DFT results

With r2SCAN+rVV10, we obtain for Cr₃TiTe₈ [R3̄m, rhombohedral] an on-site magnetic moment m_Cr of 2.94 μ_B and an on-site magnetic moment m_Ti of 0.04 μ_B.

With r2SCAN+rVV10, we obtain for Pt2CrS6 [C2/m] an on-site magnetic moment m_Cr of 2.60 μ_B.

Calculations on face-centered cubic Ni with r²SCAN yield an on-site magnetic moment m_Ni of 0.81 μ_B. When it is measured, the ordered moment is 0.62 μB (for Ni, neutron scattering).

With r2SCAN+rVV10, we obtain for Sr6RhN [C2/m] an on-site magnetic moment m_Rh of 0.07 μ_B.